Calculations on Zr5Ge2As2 (Cmce) with DFT (PBEsol) yield a formation energy of -1.1 eV/atom.

Measurements on AlO4P (P3221) find a formation enthalpy of -1734 kJ/mol (298.15 K, HF solution calorimetry of Juza et al.). Calculations on AlVO4-type AlO4P (P-1) with DFT (r2SCAN) yield a formation energy of -2.8 eV/atom.

Calculations on cubic CrO6SbSr2 (Fm-3m) with r2SCAN+U yield a formation energy of -2.6 eV/atom.

With DFT (r2SCAN), we obtain for rhombohedral K2Na2P2Zn (R-3m) a formation energy of -0.5 eV/atom.